Calculated properties

Calculations on C18H16Cl2N4O2S2 (space group P-1) with rVV10 yield an atomic volume of 10.5 Å³/atom. In experiments on it, the volume is 11.07 Å³/atom (300 K, diffraction). With GGA-PBEsol, we obtain for MgY3Al2 (space group P4/mmm) an atomic volume of 23.9 Å³/atom.